Calculated properties

crystal; space group; case; method; calculated smallest direct gap [eV]; measured
hexagonal CaKCO3F; P-6m2, No. 187; -; PBE; 4.367; -
beta-CuCl (11-20); -; 7.5 Å film; PBE+D3(BJ); 1.365; bulk CuCl (F-43m): band gap 3.4 eV (direct)
chalcopyrite InAgS2 (110); -; 8.2 Å film; PBEsol; 1.217; bulk InAgS2 (chalcopyrite, I-42d): band gap 1.9 eV (298 K, low-temperature form)
orthorhombic ZnSiN2; Pna21; -; HSE06@PBE; 5.201; -
trigonal BeCl2; P-3m1, No. 164; two-dimensional crystal, 3 layers; optB88-vdW; 6.294; -
orthorhombic ordered In0.5Al0.5N (010); Pmc21, No. 26; 17.4 Å film; PBE; 1.064; In0.5Al0.5N (alloy, wurtzite, P63mc): optical gap 2.56 eV (film, sputtered on sapphire, degenerate n-type 10^20-10^21 cm-3, Burstein-Moss shifted)
monoclinic ordered Ga0.75Al0.25As0.5P0.5 (010); Cm, No. 8; 9.8 Å film; HSE06@PBE; 1.945; -
monoclinic SnCdI3Br; Cm, No. 8; two-dimensional crystal, 2 layers; PBE0@PBE; 3.543; -
orthorhombic Ga3As2Sb (100); Imm2, No. 44; 4.1 Å film; PBE; 1.634; -
hexagonal MoTe2; -; two-dimensional crystal, 1 layer; rVV10; 1.032; bulk MoTe2 (P63/mmc): smallest direct gap 1.06 eV (spectroscopic ellipsometry)
3R-MoSe2; -; two-dimensional crystal, 2 layers; HSEsol; 2.054; bulk MoSe2 (P63/mmc): smallest direct gap 1.55 eV (single crystal, 300 K, A exciton transition energy, exciton binding not added, piezoreflectance)
GaP; -; (110) film, about 8 Å thick, with N for the outermost P; HSE06; 0.762; -
4H-SiC; P63mc; -; HSE06; 4.404; SiC (3C, F-43m): smallest direct gap 6.0 eV (298 K)
wurtzite GaN (10-10); P63mc, No. 186; 11.0 Å film; PBEsol; 1.603; bulk GaN (2H, P63mc): band gap 3.4 eV
zinc-blende CdSe (110); -; 10.9 Å film; PBEsol; 1.176; bulk CdSe (zincblende, F-43m): band gap 1.7 eV (300 K)
rock-salt PbS (110); -; 16.7 Å film; PBE; 0.841; bulk PbS (rocksalt, Fm-3m): smallest direct gap 0.41 eV (300 K, direct)
zinc-blende AlN (110); -; 9.3 Å film; PBEsol; 2.892; AlN (F-43m): smallest direct gap 5.93 eV (film, spectroscopic ellipsometry)
hexagonal Cd2MgSe3 (10-10); P63mc, No. 186; 11.3 Å film; PBE; 1.441; -
cuprite-type Ag2O; -; -; HSE06; 1.226; band gap 1.2 eV (300 K)
hexagonal WS2; P63/mmc, No. 194; two-dimensional crystal, 1 layer; HSE06; 2.424; bulk WS2 (P63/mmc): smallest direct gap 1.97 eV (spectroscopic ellipsometry)
Sn2GeSeTe2; P3m1; (11-20) surface, 8.5 Å film; revPBE; 0.710; -
α-PtO2; P-3m1; sheet, 4 layers; HSE03; 3.342; -
β-Ga2O3; -; -; PBE0@PBE; 4.410; smallest direct gap 4.9 eV (β, ARPES)
trigonal ordered GaP0.5As0.5 (11-20); P3m1, No. 156; 5.9 Å film; GLLB-SC; 2.266; GaP0.5As0.5 (alloy, F-43m): smallest direct gap 2.04 eV (polycrystal, 1e+17 carriers per cm³, 300 K, electroreflectance)